Calculated properties

Co3PdNi3 in R3, No. 146
functional: EAM (force field)
C44: 52.09 GPa

ordered Sn0.5Si0.5Sb in R3m, No. 160
functional: LDA
C44: -4.76 GPa

VFeO3 in R3
functional: PET-OMat-S (machine-learned potential)
C44: 68.77 GPa
Voigt-Reuss-Hill Poisson ratio ν_VRH: 0.335
polycrystalline longitudinal elastic wave velocity vl: 7.493 km s⁻¹
transverse wave speed cT in a polycrystalline solid: 3.737 km s⁻¹
θD^el: 567.6 K

LaBiGa2O6 in R3, No. 146
functional: SevenNet-0+D3(BJ) (machine-learned potential)
C44: 62.06 GPa
Voigt-Reuss-Hill Poisson ratio ν_VRH: 0.298
polycrystalline longitudinal elastic wave velocity vl: 5.303 km s⁻¹
transverse wave speed cT in a polycrystalline solid: 2.842 km s⁻¹
θD^el: 412.4 K

Cu2CoNi in I-4m2
functional: PET-OMat-S (machine-learned potential)
C44: 96.95 GPa
Voigt-Reuss-Hill Poisson ratio ν_VRH: 0.330
polycrystalline longitudinal elastic wave velocity vl: 5.381 km s⁻¹
transverse wave speed cT in a polycrystalline solid: 2.711 km s⁻¹
θD^el: 403.5 K

GaAl2P3 in P3m1, No. 156
functional: PET-MAD-S 1.6 (machine-learned potential)
C44: 42.11 GPa
Voigt-Reuss-Hill Poisson ratio ν_VRH: 0.250
empirically estimated Vickers hardness: 7.230 GPa
polycrystalline longitudinal elastic wave velocity vl: 6.996 km s⁻¹
transverse wave speed cT in a polycrystalline solid: 4.039 km s⁻¹
θD^el: 488.4 K

ScGaAl2N4 in P3m1, No. 156
functional: PET-OMat-S (machine-learned potential)
C44: 66.83 GPa
Voigt-Reuss-Hill Poisson ratio ν_VRH: 0.282
polycrystalline longitudinal elastic wave velocity vl: 8.463 km s⁻¹
transverse wave speed cT in a polycrystalline solid: 4.662 km s⁻¹
θD^el: 677.9 K

Ag
functional: GGA-PBE
C44: 43.86 GPa
Voigt-Reuss-Hill Poisson ratio ν_VRH: 0.359
polycrystalline longitudinal elastic wave velocity vl: 3.619 km s⁻¹
transverse wave speed cT in a polycrystalline solid: 1.698 km s⁻¹
θD^el: 217.9 K
experiment: C44 46 GPa (fcc, single crystal), Poisson's ratio 0.366 (300 K), longitudinal speed of sound 3.65 km/s (isotropic), transverse speed of sound 1.6 km/s (isotropic), Debye temperature 225 K (fcc)

AuGaAl in F-43m, No. 216
functional: r²SCAN
C44: 43.41 GPa
Voigt-Reuss-Hill Poisson ratio ν_VRH: 0.369
polycrystalline longitudinal elastic wave velocity vl: 4.160 km s⁻¹
transverse wave speed cT in a polycrystalline solid: 1.893 km s⁻¹
θD^el: 240.9 K

L10 FePt
functional: SevenNet-0 (machine-learned potential)
C44: 81.72 GPa
Voigt-Reuss-Hill Poisson ratio ν_VRH: 0.356
polycrystalline longitudinal elastic wave velocity vl: 4.184 km s⁻¹
transverse wave speed cT in a polycrystalline solid: 1.976 km s⁻¹
θD^el: 274.4 K
experiment: FePt (L1_0, P4/mmm): Debye temperature 340 K (correlated Debye model)

B2 ZrRu in Pm-3m, No. 221
functional: GGA-PBEsol
C44: 68.01 GPa
Voigt-Reuss-Hill Poisson ratio ν_VRH: 0.314
polycrystalline longitudinal elastic wave velocity vl: 5.739 km s⁻¹
transverse wave speed cT in a polycrystalline solid: 2.988 km s⁻¹
θD^el: 388.2 K

PdAl in Pm-3m, No. 221, in the PdCu lattice
functional: r²SCAN
C44: 119.2 GPa
Voigt-Reuss-Hill Poisson ratio ν_VRH: 0.355
polycrystalline longitudinal elastic wave velocity vl: 6.327 km s⁻¹
transverse wave speed cT in a polycrystalline solid: 3.000 km s⁻¹
θD^el: 424.3 K

CoCu in P-6m2
functional: MEAM (force field)
C44: 52.06 GPa
Voigt-Reuss-Hill Poisson ratio ν_VRH: 0.354
polycrystalline longitudinal elastic wave velocity vl: 5.673 km s⁻¹
transverse wave speed cT in a polycrystalline solid: 2.695 km s⁻¹
θD^el: 398.6 K

BaTiSb2 in I4/mmm, No. 139
functional: SevenNet-l3i5 (machine-learned potential)
C44: 16.87 GPa
Voigt-Reuss-Hill Poisson ratio ν_VRH: 0.320
polycrystalline longitudinal elastic wave velocity vl: 3.289 km s⁻¹
transverse wave speed cT in a polycrystalline solid: 1.693 km s⁻¹
θD^el: 179.1 K

B2 ScAl
functional: optB88-vdW
C44: 86.50 GPa
Voigt-Reuss-Hill Poisson ratio ν_VRH: 0.285

SrNbAsO6 in P312, No. 149
functional: MACE-MPA-0 (machine-learned potential)
C44: 31.74 GPa
Voigt-Reuss-Hill Poisson ratio ν_VRH: 0.312
polycrystalline longitudinal elastic wave velocity vl: 5.641 km s⁻¹
transverse wave speed cT in a polycrystalline solid: 2.950 km s⁻¹
θD^el: 407.0 K

GaBSb2 in P3m1, No. 156
functional: PET-OMAD-S (machine-learned potential)
C44: 27.31 GPa

Sc3Ta3Cd2 in P-4m2, No. 115
functional: PET-OMat-S (machine-learned potential)
C44: 51.14 GPa

Hf3Zr2O4N in R3m, No. 160
functional: SevenNet-l3i5 (machine-learned potential)
C44: 64.23 GPa
Voigt-Reuss-Hill Poisson ratio ν_VRH: 0.411
polycrystalline longitudinal elastic wave velocity vl: 5.580 km s⁻¹
transverse wave speed cT in a polycrystalline solid: 2.170 km s⁻¹
θD^el: 317.5 K

Ca2CdSnS4 in P4/mmm
functional: PET-OMAD-S (machine-learned potential)
C44: 20.63 GPa
Voigt-Reuss-Hill Poisson ratio ν_VRH: 0.278
polycrystalline longitudinal elastic wave velocity vl: 5.059 km s⁻¹
transverse wave speed cT in a polycrystalline solid: 2.805 km s⁻¹
θD^el: 332.0 K

Ti2PtAu in P4/mmm, No. 123
functional: PET-OMat-S (machine-learned potential)
C44: 89.76 GPa
Voigt-Reuss-Hill Poisson ratio ν_VRH: 0.318
polycrystalline longitudinal elastic wave velocity vl: 4.380 km s⁻¹
transverse wave speed cT in a polycrystalline solid: 2.265 km s⁻¹
θD^el: 298.2 K

Sr2MnVO6 in P4/mmm, No. 123
functional: PET-OMat-S (machine-learned potential)
C44: 89.64 GPa

ZrNb2CN2 in P-3m1, No. 164
functional: MACE-MPA-0 (machine-learned potential)
C44: 146.6 GPa
Voigt-Reuss-Hill Poisson ratio ν_VRH: 0.319
polycrystalline longitudinal elastic wave velocity vl: 7.417 km s⁻¹
transverse wave speed cT in a polycrystalline solid: 3.826 km s⁻¹
θD^el: 563.6 K

CaBe2N2 in P-3m1, No. 164
functional: PET-MAD-S 1.6 (machine-learned potential)
C44: 157.1 GPa
Voigt-Reuss-Hill Poisson ratio ν_VRH: 0.152
polycrystalline longitudinal elastic wave velocity vl: 10.55 km s⁻¹
transverse wave speed cT in a polycrystalline solid: 6.763 km s⁻¹
θD^el: 1059 K

Ti4InAlO2 in P-6m2
functional: MACE-MPA-0 (machine-learned potential)
C44: 91.36 GPa

CdHgSSe in P3m1, No. 156
functional: Stillinger-Weber (force field)
C44: 25.11 GPa
Voigt-Reuss-Hill Poisson ratio ν_VRH: 0.297
polycrystalline longitudinal elastic wave velocity vl: 3.801 km s⁻¹
transverse wave speed cT in a polycrystalline solid: 2.042 km s⁻¹
θD^el: 228.1 K

ordered Mg0.8Cd0.2O in R-3m, No. 166
functional: MACE-MPA-0 (machine-learned potential)
C44: 76.54 GPa
Voigt-Reuss-Hill Poisson ratio ν_VRH: 0.249
polycrystalline longitudinal elastic wave velocity vl: 7.537 km s⁻¹
transverse wave speed cT in a polycrystalline solid: 4.360 km s⁻¹
θD^el: 659.8 K

InN
functional: revPBE+D3(BJ)
C44: 43.55 GPa
Voigt-Reuss-Hill Poisson ratio ν_VRH: 0.327
empirically estimated Vickers hardness: 7.485 GPa
polycrystalline longitudinal elastic wave velocity vl: 5.354 km s⁻¹
transverse wave speed cT in a polycrystalline solid: 2.713 km s⁻¹
θD^el: 360.2 K
experiment: Vickers hardness 11.2 GPa, Debye temperature 660 K (298 K); InN (P63mc): C44 55 GPa (film, grazing-incidence inelastic x-ray scattering)

rock-salt LaSe in Fm-3m, No. 225
functional: LDA
C44: 13.69 GPa
Voigt-Reuss-Hill Poisson ratio ν_VRH: 0.324
polycrystalline longitudinal elastic wave velocity vl: 4.363 km s⁻¹
transverse wave speed cT in a polycrystalline solid: 2.227 km s⁻¹
θD^el: 247.8 K
experiment: Debye temperature 231 K (calorimetric, low-temperature specific heat)

AlN
functional: MEAM (force field)
C44: 69.19 GPa
experiment: C44 118 GPa

trigonal Mg3Sb2, in the Mg3Bi2 lattice
functional: PET-OMAD-S (machine-learned potential)
C44: 10.22 GPa
Voigt-Reuss-Hill Poisson ratio ν_VRH: 0.341
polycrystalline longitudinal elastic wave velocity vl: 3.624 km s⁻¹
transverse wave speed cT in a polycrystalline solid: 1.781 km s⁻¹
θD^el: 197.2 K
experiment: unstrained Mg3Sb2 (P-3m1): longitudinal speed of sound 3.794 km/s (polycrystal, resonant ultrasound spectroscopy), transverse speed of sound 1.98 km/s, Debye temperature 241 K (single crystal, calorimetric, T^3 term of low-temperature heat capacity)

In3PAsSb in P3m1, No. 156
functional: PET-OMAD-S (machine-learned potential)
C44: 20.05 GPa
Voigt-Reuss-Hill Poisson ratio ν_VRH: 0.309
empirically estimated Vickers hardness: 3.411 GPa
polycrystalline longitudinal elastic wave velocity vl: 3.884 km s⁻¹
transverse wave speed cT in a polycrystalline solid: 2.043 km s⁻¹
θD^el: 220.7 K